DFT results

* AuSn2In (I4/mmm, No. 139), keeping the AuAg2In lattice: AM05 (remark: doubtful) mean magnitude of the group velocity on the Fermi surface 13.98 10⁵ m/s
* PtCdAgZn (P4mm): r2SCAN meta-GGA (remark: doubtful) mean magnitude of the group velocity on the Fermi surface 8.745 10⁵ m/s
* ordered W0.5Mo0.5Al (Pmmm, No. 47): revTPSS (remark: doubtful) mean magnitude of the group velocity on the Fermi surface 5.973 10⁵ m/s
* B2 MnPd, +2% (110) biaxial strain, out-of-plane dimension fixed: r2SCAN meta-GGA (remark: not the ground state; doubtful) mean magnitude of the group velocity on the Fermi surface 5.413 10⁵ m/s
* Zr2RuZn (P4/mmm, No. 123): DFT (PBEsol) (remark: doubtful) mean magnitude of the group velocity on the Fermi surface 3.413 10⁵ m/s
* titanium monosilicide (P4/mmm, No. 123): AM05 mean magnitude of the group velocity on the Fermi surface 4.869 10⁵ m/s
* IrCu3 (Pmm2, No. 25): HISS (remark: doubtful) mean magnitude of the group velocity on the Fermi surface 5.003 10⁵ m/s
* Pd2InSn (P4/mmm): r2SCAN meta-GGA (remark: doubtful) mean magnitude of the group velocity on the Fermi surface 8.571 10⁵ m/s
* TiZn3 (P4/mmm, No. 123): r2SCAN meta-GGA (remark: doubtful) mean magnitude of the group velocity on the Fermi surface 5.276 10⁵ m/s
* ordered Mg0.25Cd0.25Zn0.5 (Cmmm, No. 65): DFT-LDA (remark: doubtful) mean magnitude of the group velocity on the Fermi surface 11.70 10⁵ m/s
* ordered Ga0.25Al0.75 (Cmmm, No. 65): DFT (PBEsol) (remark: doubtful) mean magnitude of the group velocity on the Fermi surface 11.80 10⁵ m/s
* NbRhAl2 (P4/mmm): WC (remark: doubtful) mean magnitude of the group velocity on the Fermi surface 4.732 10⁵ m/s
* WZrGe2 (P-6m2, No. 187): r2SCAN meta-GGA mean magnitude of the group velocity on the Fermi surface 3.931 10⁵ m/s, ħω_p (directional average) 4.759 eV, ωp (basal plane) 5.173 eV, c-axis Drude plasma frequency 3.798 eV, bulk resistivity × MFP, directional mean 12.88 10⁻¹⁶ Ω m², ρ0λ within the basal plane 10.75 10⁻¹⁶ Ω m²
* vanadium (Im-3m, No. 229), uniaxial strain ε = +1.5% along [111]: BLYP mean magnitude of the group velocity on the Fermi surface 3.704 10⁵ m/s, ħω_p (directional average) 7.928 eV, ωp (basal plane) 7.899 eV, c-axis Drude plasma frequency 7.986 eV, bulk resistivity × MFP, directional mean 3.517 10⁻¹⁶ Ω m², ρ0λ within the basal plane 3.574 10⁻¹⁶ Ω m²; vs expt.: unstrained V (Im-3m): plasma energy 4.9 eV (295 K, Drude fit), plasma energy 5.16 eV (Drude fit by eye to infrared optical constants)
* Ti2Rh (I4/mmm, No. 139), -3.6% (001) biaxial strain, out-of-plane dimension fixed: DFT (PBEsol) mean magnitude of the group velocity on the Fermi surface 4.940 10⁵ m/s, E_strain 55.81 meV/atom, avg. in-plane stress (+ = tension) -18.10 GPa
* BaLa (P-3m1, No. 164), keeping the BaSr lattice: WC (remark: doubtful) mean magnitude of the group velocity on the Fermi surface 1.760 10⁵ m/s
* TaRuNiCu (Pmmm): AM05 (remark: doubtful) mean magnitude of the group velocity on the Fermi surface 3.550 10⁵ m/s
* LaSbAs (P-6m2, No. 187): TASK (remark: doubtful) mean magnitude of the group velocity on the Fermi surface 7.826 10⁵ m/s
* BaSrPdMg (R3m): r2SCAN meta-GGA (remark: doubtful) mean magnitude of the group velocity on the Fermi surface 3.141 10⁵ m/s
* L12 Pt3Ag (Pm-3m), +1.6% uniaxial strain along [001], other dimensions held: LAK mean magnitude of the group velocity on the Fermi surface 3.993 10⁵ m/s, E_strain 2.641 meV/atom, uniaxial stress σ (positive in tension) 2.998 GPa
* YZrLi2 (Fm-3m, No. 225), keeping the YZrZn2 lattice: r2SCAN meta-GGA (remark: doubtful) mean magnitude of the group velocity on the Fermi surface 2.487 10⁵ m/s
* CaCuB (P-6m2, No. 187): r²SCAN+rVV10 (remark: doubtful) mean magnitude of the group velocity on the Fermi surface 4.981 10⁵ m/s
* YIr (P6_3/mmc, No. 194): r2SCAN meta-GGA mean magnitude of the group velocity on the Fermi surface 3.426 10⁵ m/s
* NiAs-type scandium monotelluride: HSE06 hybrid DFT (remark: doubtful) mean magnitude of the group velocity on the Fermi surface 4.719 10⁵ m/s